crystal  symmetry  system  experiment  theory  remark  result
rhombohedral Ca3NiMnO6  R-3c, rhombohedral  (11-20) in-plane biaxial strain of -3.6%, no out-of-plane cell relaxation  unstrained Ca3NiMnO6 (R-3c): ordered moment = 2.2 μB (for Mn, neutron powder diffraction)  TASK  not the ground state  largest single-site spin moment (m_max) 2.903 μB
orthorhombic Fe2Pd3Ni3  Pmmm, orthorhombic  -  -  PBEsol  -  net magnetic moment μ 1.16 μB per atom
orthorhombic In3Ga3PSb5  Pmm2, orthorhombic  -  -  PET-OMAD-S (machine-learned potential)  -  atomic volume 23.7 Å³ per atom
monoclinic SnSi5  P2/c, monoclinic  -  -  r2SCAN  -  m_e* 0.28 mₑ
ZrPt2Se6  C2/m  -2.4% biaxial strain in the (001) plane  -  rev-vdW-DF2  -  hole eff. mass (directional harmonic avg.) 0.441 mₑ; strain energy E_s 6.395 meV atom⁻¹; average in-plane normal stress (+ tensile, − compressive) -1.913 GPa
tetragonal Na2TlPTe4  I-42m, tetragonal  -  -  LDA  doubtful: it relaxed to a cell whose proportions differ from the given one's by over 8%  hole eff. mass (directional harmonic avg.) 0.492 mₑ
Ta5Al3  I4/mcm  -  -  PBEsol  -  atomic volume 16.7 Å³ per atom
tetragonal NiAu4  I4/mmm, tetragonal  -  -  EAM (force field)  -  min. optical phonon freq. at Γ (imag. as negative) 52.93 cm-1
beta-UCdO4  -  +1.6% [001] uniaxial strain  -  PBEsol+U+SOC  -  calculated min. direct gap 2.531 eV
orthorhombic YAuOS  Cmme, orthorhombic  (001) in-plane biaxial strain of +2%, no out-of-plane cell relaxation  -  PBEsol  doubtful  m_e* 0.86 mₑ
cubic barium zirconium oxide  Pm-3m, cubic  biaxial ε_∥ = -3%, (110) plane  -  r2SCAN  -  hole eff. mass (directional harmonic avg.) 1.276 mₑ; strain energy E_s 29.40 meV atom⁻¹; average in-plane normal stress (+ tensile, − compressive) -11.10 GPa
Sr2ZrTaO6  Fm-3m  -0.5% uniaxial strain along [110]  -  r2SCAN  -  crystallographic density D_x 6.609 g/cc; average nearest-neighbor distance 2.183 angstrom; minimum first-shell distance around Ta 1.998 angstrom; d_max from Ta to its first coordination shell 2.001 angstrom; mean transverse normal strain 0.164 %
KIrS2  R-3m  -  -  PBEsol  without LO-TO splitting  ω_max(Γ) 344 cm-1
Co7Ni  Fm-3m  -  -  BEEF-vdW  -  K_0 203 GPa
orthorhombic TiNb  Pmm2, orthorhombic  -  -  PBEsol  -  DOS within ~0.2 eV of E_F 1.791 states/eV per atom
trigonal Ni2InCuSn4  P-3m1, trigonal  -  -  SevenNet-l3i5 (machine-learned potential)  -  min. optical phonon freq. at Γ (imag. as negative) 43.97 cm-1
rhombohedral indium gallium zinc oxide  R3m, rhombohedral  biaxial ε_∥ = -1.5%, (11-20) plane  -  BLYP  doubtful  hole eff. mass (directional harmonic avg.) 1.017 mₑ
γ-titanium monoaluminide  P4/mmm, tetragonal  under +3% shear between [110] and [001]  -  LAK  -  DOS within ~0.2 eV of E_F 0.765 states/eV per atom; mean magnitude of the group velocity on the Fermi surface 4.203 10⁵ m/s; strain energy E_s 5.971 meV atom⁻¹; shear stress 3.912 GPa
orthorhombic MoSnS4  Pmmn, orthorhombic  -  -  r2SCAN+D3(BJ)  -  DOS within ~0.4 eV of E_F 0.382 states/eV per atom
orthorhombic Ta3NbW2Ag2  Pmm2, orthorhombic  -  -  PBEsol  -  DOS within ~0.2 eV of E_F 0.850 states/eV per atom
Ba4MgAgSn4  Cm  -  -  r2SCAN  -  minimum first-shell distance around Ba 3.535 angstrom; d_max from Ba to its first coordination shell 4.728 angstrom
rhombohedral W2Co3Ni3  R32, rhombohedral  biaxial ε_∥ = +2.25%, (0001) plane  -  PBEsol  -  DOS within ~0.2 eV of E_F 0.834 states/eV per atom; strain energy E_s 15.60 meV atom⁻¹; average in-plane normal stress (+ tensile, − compressive) 9.436 GPa
orthorhombic Pd2Pt6In  Imm2, orthorhombic  -  -  PET-MAD-S 1.6 (machine-learned potential)  -  ΔH_f -0.23 eV/atom
tetragonal UAsSe  I4/mmm, tetragonal  -  UAsSe (ZrSiS type, P4/nmm): ordered moment = 1.5 μB (for U)  LDA (VWN)  -  DOS within ~0.2 eV of E_F 2.041 states/eV per atom; spin polarization near the Fermi level 78.59 %; largest single-site spin moment (m_max) 1.893 μB